compound	space group	case	method	remark	result	experimental value
ReWSe4	No. 187	-	r2SCAN	-	magnetization M 0.16 μ_B/atom	-
InSbPAs	No. 25	-	PBEsol	doubtful: it relaxed to a cell whose proportions differ from the given one's by over 8%	DOS within ~0.2 eV of E_F 0.290 states/eV per atom; average v_F 7.252 10⁵ m/s	-
Mo2Te3S	-	two-dimensional crystal, +2.4% biaxial strain in its plane	PBEsol	-	elastic strain energy 13.51 meV atom⁻¹; average in-plane stress (tensile positive) 2.678 N/m	-
zinc-blende ZnS	-	-	PBE	-	ΔE_f -0.82 eV per atom	formation enthalpy = -202.9 kJ/mol (sphalerite, 298 K)
Co3Au5	P4mm	-	LDA	-	magnetization M 0.64 μ_B/atom	-
Ni9Zn7Sb8	Fm-3m	-	PBE	-	cell parameter a 11.73 Å	-
Ga8P3As5	No. 3	-2.25% uniaxial strain along [100]	PBEsol	-	electron effective mass 0.06 m₀	-
cubic perovskite NbBaO3	-	-1% biaxial strain in the (001) plane	PBEsol	-	V/N 13.4 Å3/atom	unstrained NbBaO3 (Pm-3m): volume = 13.18 Å³/atom (diffraction)